Simulation summary

Q: What does DFT (PBEsol) give for In2GaAlSe4 (space group C2, monoclinic) (biaxially strained by +4.5% in the (001) plane) (remark: without LO-TO splitting)?
A: The maximum zone-center phonon frequency (no LO-TO splitting) is 351 cm^-1.

Q: What does r2SCAN meta-GGA give for TaCoGe (space group P4/nmm, tetragonal) (remark: without LO-TO splitting)?
A: The maximum zone-center phonon frequency (no LO-TO splitting) is 323 cm^-1.

Q: What does DFT (PBEsol) give for rutile MgF2 (space group P42/mnm) (+3% shear strain between [001] and [110]) (remark: without LO-TO splitting)?
A: The maximum zone-center phonon frequency (no LO-TO splitting) is 507 cm^-1.
In the lab, unstrained MgF2 (P42/mnm) shows a highest zone-centre phonon of 515 cm⁻¹ (polarized Raman scattering at room temperature).

Task: estimate the r2SCAN meta-GGA result for ordered HgS0.5Se0.5 (space group P-4m2, tetragonal) (using the Cd2SSe cell parameters) (remark: without LO-TO splitting).
Answer: maximum zone-center phonon frequency (no LO-TO splitting) 261 cm^-1

Task: estimate the r2SCAN meta-GGA result for NaFeS3 (space group R-3, rhombohedral) (remark: without LO-TO splitting).
Answer: maximum zone-center phonon frequency (no LO-TO splitting) 423 cm^-1

Q: What does PET-OMat-S (machine-learned potential) give for Cs2YSbTe4 (space group P2/m, monoclinic) (remark: without LO-TO splitting)?
A: The maximum zone-center phonon frequency (no LO-TO splitting) is 159 cm^-1.

Task: estimate the r2SCAN meta-GGA result for SnPAsO6 (space group P312, trigonal) (remark: without LO-TO splitting).
Answer: maximum zone-center phonon frequency (no LO-TO splitting) 794 cm^-1

Task: estimate the r2SCAN meta-GGA result for Sr4CdHgAs4 (space group Cm, monoclinic) (biaxially strained by -0.5% in the (001) plane) (remark: without LO-TO splitting).
Answer: maximum zone-center phonon frequency (no LO-TO splitting) 181 cm^-1